Calculated properties

Formula	Space group	Case	observed	Functional	Remark	Result
Cu<sub>5</sub>Zn<sub>6</sub>	Immm	-	-	r2SCAN	-	enthalpy of formation -0.08 eV per atom
GaB<sub>4</sub>As<sub>4</sub>Sb	I-4	-	-	PET-OMAD-S (machine-learned potential)	-	enthalpy of formation 0.06 eV per atom
Cd<sub>4</sub>HgS<sub>4</sub>Te(100) surface	Imm2	slab thickness = 6.4 Å	-	PBEsol	-	E<sub>surf</sub> 0.37 J/m2
Y<sub>3</sub>As<sub>2</sub>Bi	P-3m1	-	-	MGGAC	-	DOS near E<sub>F</sub> (about ±0.2 eV) 0.135 states/eV per atom
TiNbNi<sub>2</sub>Si<sub>4</sub>	P4mm	gallium incorporated on the silicon sublattice (Ga<sub>Si</sub>) (site 2 of 3), 1 out of 16	-	OFR2	-	DOS near E<sub>F</sub> (about ±0.4 eV) 0.643 states/eV per atom
Ag<sub>2</sub>V<sub>3</sub>S<sub>6</sub>Se	P31m	neutral silver-on-vanadium antisite defect (Ag<sub>V</sub>), cell size N<sub>atoms</sub> = 36	-	PBEsol	-	DOS near E<sub>F</sub> (about ±0.4 eV) 0.309 states/eV per atom
TaMo<sub>3</sub>S<sub>7</sub>Se	P3m1	bromine incorporated on the sulfur sublattice (Br<sub>S</sub>) (site 3 of 7), 1 out of 28	-	LDA	doubtful: it includes the strain energy of another functional's geometry	substitution energy -0.33 eV
Mg6CoSn2	P-62m	neutral Sn interstitial, 27-atom cell, from the pure elements	-	r2SCAN	doubtful: it includes the strain energy of another functional's geometry	ΔE<sub>f</sub> 0.73 eV
L12 TiCo<sub>3</sub>	-	-	volume 11.38 Å³/atom (diffraction)	PBEsol	doubtful: the cell isn't fully relaxed	average volume per atom 11.1 Å^3/atom
W<sub>2</sub>Cu<sub>5</sub>Pt<sub>7</sub>Ni<sub>2</sub>	I-42m	-	-	r2SCAN	doubtful: it includes the strain energy of another functional's geometry	enthalpy of mixing ΔH<sub>mix</sub> from the P4/mmm end members WPt<sub>6</sub>Ni and WCu<sub>6</sub>Ni -78.28 meV/atom
PdCuSn<sub>4</sub>	Fmmm	neutral tin vacancy (V<sub>Sn</sub>), 24-atom supercell, elemental reference states	-	r2SCAN	doubtful	ΔE<sub>f</sub> 0.18 eV
YAgPd<sub>6</sub>O<sub>8</sub>	Pm-3	neutral hydrogen at an interstitial site (H<sub>i</sub>), 32-atom supercell, elemental reference states	-	r2SCAN	-	ΔE<sub>f</sub> 0.65 eV
Mg<sub>2</sub>Pd<sub>9</sub>Au	P4/mmm	nickel incorporated on the gold sublattice (Ni<sub>Au</sub>), 1 out of 4	-	PBEsol	doubtful	total spin moment m<sub>s</sub> of the cell 0.582 μ_B
Sr<sub>3</sub>CaS<sub>4</sub>	Cmmm	-	-	WC	-	enthalpy of formation -2.36 eV per atom
HfZrRuRh(110) surface	F-43m	slab thickness = 6.9 Å	-	PBEsol	doubtful	DOS near E<sub>F</sub> (about ±0.2 eV) 0.600 states/eV per atom
In3Ga2AlP6	Pm	neutral Ga vacancy (site 2 of 2), 24-atom cell, from the pure elements	-	LDA	doubtful: it includes the strain energy of another functional's geometry	ΔE<sub>f</sub> 4.57 eV
SrZnSi	P63/mmc	(11-20) surface, 6.4 Å film	-	LDA	-	DOS near E<sub>F</sub> (about ±0.2 eV) 0.464 states/eV per atom
Ti3In2	-	(10-11) film, about 8 Å thick ({411} on the underlying cubic axes)	-	PBEsol	-	work function φ 4.17 eV
TiTaFeCo(110) surface	F-43m	slab thickness = 6.3 Å	-	r2SCAN	doubtful	work function φ 4.39 eV
SrIr2O6	P-31m	-	-	r2SCAN	-	unit-cell parameter a 5.305 Å; c 5.200 Å
Rb<sub>2</sub>CdO<sub>2</sub>(001) surface	Pbcn	slab thickness = 12.6 Å	-	HSE06	-	calculated band gap 2.37 eV
MgV<sub>2</sub>P<sub>2</sub>O<sub>10</sub>	C2/m	-	-	TASK	-	calculated max. energy gap near E<sub>F</sub> 1.881 eV; calculated ε(lowest unoccupied) − ε(highest occupied) 1.207 eV
Sc2TiAs3	I4/mmm	-	-	SevenNet-0 (machine-learned potential)	-	elastic constant C<sub>44</sub> 24.00 GPa; Voigt-Reuss-Hill Poisson ratio ν<sub>VRH</sub> 0.326; isotropic aggregate V<sub>P</sub> 5.162 km/s; transverse sound velocity v<sub>t</sub> of the polycrystalline aggregate 2.626 km/s; Debye temperature from elastic constants 326.1 K
Ta<sub>2</sub>WSe<sub>2</sub>Te<sub>4</sub>	P3m1	bromine incorporated on the selenium sublattice (Br<sub>Se</sub>) (site 1 of 2), 1 out of 8	-	HSEsol	doubtful: the cells may differ in a second way, such as a distortion that only some of them made, so their differences needn't come from the stated change	DOS near E<sub>F</sub> (about ±0.4 eV) 0.467 states/eV per atom